Calculated properties

When CoAsO<sub>3</sub> (R3c) (+2% biaxial strain parallel to (0001)) is calculated with DFT (PBEsol), the cell volume per atom is 10.6 Å^3/atom. We ran DFT (PBEsol) on HgMnTe<sub>2</sub> (P-3m1) and found that its ρ is 8.257 g/cc and its mean NN distance is 2.866 Å. When Sn<sub>2</sub>ZrPbO<sub>6</sub> (Fm-3m) is calculated with MACE-MPA-0 (machine-learned potential) (remark: without LO-TO splitting), the ω<sub>max</sub>(Γ) is 781 cm^-1. We ran DFT (PBEsol) on Rb<sub>3</sub>Ag<sub>3</sub>Bi<sub>2</sub> (P-6m2) and found that its cell volume per atom is 34.2 Å^3/atom. We ran revPBE+D3(BJ) on 2H-AgGaO<sub>2</sub> (remark: doubtful: it includes the strain energy of another functional's geometry) and found that its energy difference ΔE with respect to the I-42d phase is -110.5 meV/atom. When Ta<sub>2</sub>PSbS<sub>2</sub> (Cm) is calculated with PW91, the calculated VBM–CBM gap is 0.00 eV. We ran SevenNet-0 (machine-learned potential) on Ru<sub>6</sub>Ir (P-3m1) (remark: without LO-TO splitting) and found that its ω<sub>max</sub>(Γ) is 244 cm^-1. When CsPbCl<sub>2</sub>Br perovskite (P4/mmm) is calculated with DFT (PBE), the lattice parameter a is 5.735 Å, the cell length c is 6.033 Å, the ρ is 4.109 g/cc, the mean NN distance is 3.135 Å, the minimum distance from Cs to its nearest neighbors is 4.055 Å and the maximum distance from Cs to its first-shell neighbors is 4.162 Å. In experiments on unstrained MnFeAs (P-62m), a = 6.263, c = 3.544 Å (diffraction). We ran DFT (PBEsol) on MnFeAs (P-62m) (+1% biaxial strain parallel to (0001)) and found that its lattice parameter a is 6.267 Å, its cell length c is 3.305 Å, its ρ is 8.228 g/cc, its mean NN distance is 2.391 Å, its minimum distance from As to its nearest neighbors is 2.318 Å and its maximum distance from As to its first-shell neighbors is 2.528 Å. We ran DFT (PBE) on Cu7Ni (Fm-3m) (remark: doubtful: it includes the strain energy of another functional's geometry) and found that its enthalpy of formation is 0.02 eV per atom. We ran DFT (PBE) on kappa-Al<sub>2</sub>O<sub>3</sub> (-1.2% biaxial strain parallel to (010)) and found that its effective mass of electrons is 0.37 m₀. We ran DFT (PBEsol) on TiIn<sub>2</sub> (I4/mmm) and found that its cell volume per atom is 20.6 Å^3/atom. When GeTiO<sub>4</sub> (Cmmm) is calculated with SevenNet-l3i5+D3(BJ) (machine-learned potential), the cell volume per atom is 10.0 Å^3/atom. When CaMg<sub>14</sub>Nb (P-6m2) (-1.6% biaxial strain parallel to (0001)) is calculated with WC, the calculated VBM–CBM gap is 0.00 eV. We ran DFT (PBE) on In<sub>3</sub>BP<sub>4</sub> (P-43m) and found that its cell volume per atom is 21.9 Å^3/atom. In experiments on unstrained SiO2 (P42/mnm), the volume is 7.76 Å³/atom (diffraction). When stishovite (SiO2) (P42/mnm) (-1.2% uniaxial strain along [110]) is calculated with BKS (force field), the cell volume per atom is 7.6 Å^3/atom. We ran DFT-LDA on an atomically thin sheet of TiSnS<sub>2</sub>Se<sub>2</sub> (biaxial in-plane strain ε = +1%) and found that its WF is 6.14 eV. When Cs2SrV4O12 (P4/mmm) is measured, the volume is 18.41 Å³/atom (diffraction). We ran r2SCAN meta-GGA on Cs<sub>2</sub>SrV<sub>4</sub>O<sub>12</sub> (P4/mmm) and found that its cell volume per atom is 18.6 Å^3/atom. When K<sub>2</sub>CO<sub>3</sub> (P6<sub>3</sub>/mmc) is calculated with HSE06@PBE, the calculated lowest direct bandgap is 5.339 eV. We ran DFT-LDA on Zn<sub>7</sub>S<sub>4</sub>Se<sub>3</sub> (R3m) (R3m ordering, 14% unlike pairs) and found that its calculated lowest direct bandgap is 1.298 eV. When NbNiSi (P4222) is calculated with SevenNet-0 (machine-learned potential), the isotropic aggregate V<sub>S</sub> is 2.047 km/s and the Debye characteristic temperature from elastic data is 277.4 K. When SrNi<sub>3</sub>In<sub>3</sub> (Pmmn) is calculated with DFT (PBE), the largest atomic spin magnetic moment is 0.000 μ_B. When HfW<sub>2</sub>CN<sub>2</sub> (P3m1) (pressurized to 2 GPa) is calculated with DFT (PBE), the N(E) within ~0.4 eV of E<sub>F</sub> is 0.452 states/eV per atom. We ran DFT (PBE) on PtCu (Cmmm) and found that its cell volume per atom is 14.1 Å^3/atom.